DFT results

PBEsol predicts that GeCSe<sub>4</sub> (C2/m) (at a pressure of 3 GPa) has a calculated band-gap energy of 0.00 eV. PET-MAD-S 1.6+D3(BJ) (machine-learned potential) predicts that AsSbSeTe<sub>2</sub> (R3m) has an enthalpy of formation of -0.13 eV atom⁻¹. SevenNet-0 (machine-learned potential) gives YRuBi (F-43m) a Hill-averaged shear modulus G<sub>H</sub> of 25.84 GPa, a Hill-averaged Young's modulus of 70.33 GPa, an elastic stiffness coefficient c<sub>11</sub> of 128.0 GPa, an elastic stiffness coefficient c<sub>12</sub> of 62.15 GPa, an elastic stiffness coefficient c<sub>44</sub> of 21.96 GPa and a Poisson's ratio from the Hill-averaged bulk and shear moduli of 0.361. As measured, unstrained NbN (P-6m2) has a volume of 10.44 Å³/atom (diffraction). PBE gives WC-type niobium mononitride (P-6m2) ((11-20) biaxial strain, ε = +0.75%) a volume per atom of 11.0 Å3/atom. PET-MAD-S 1.6 (machine-learned potential) predicts that Hf<sub>3</sub>TiAl<sub>2</sub>C<sub>2</sub> (P-3m1) (P-3m1 chemical order, 0% hetero-pairs) has a relative energy E<sub>rel</sub> (reference: P3m1 ordering) of -0.355 meV/atom. PBEsol predicts that FePtNi<sub>6</sub> (Pmm2) has a magnetization M of 0.89 μ_B/atom. LDA predicts that dicesium trisulfide (Cs<sub>2</sub>S<sub>3</sub>) (Cmc2<sub>1</sub>) (constrained to the Cs<sub>2</sub>Se<sub>3</sub> lattice) has a hole effective mass (harmonic mean over directions) of 4.680 m_0. PET-OMat-S (machine-learned potential) predicts that CdZnO2 (R3m) (+2% uniaxial strain along [0001]) has a volume per atom of 14.7 Å3/atom. PBE predicts that TiZr<sub>2</sub>VSi<sub>4</sub> (Pmm2) has a calculated band-gap energy of 0.00 eV. PBE predicts that Au<sub>4</sub>Li (R-3m) has an enthalpy of formation of -0.20 eV atom⁻¹. PBE+U gives LiPtNiF<sub>6</sub> (P4<sub>2</sub>nm) a volume per atom of 11.9 Å3/atom. LDA predicts that cadmium metastannate (CdSnO<sub>3</sub>) (C2/m) (+2% biaxial strain parallel to (010), zero out-of-plane strain) (remark: doubtful: the gap is so narrow that the bands may be inverted) has an electron band mass of 0.10 m_0.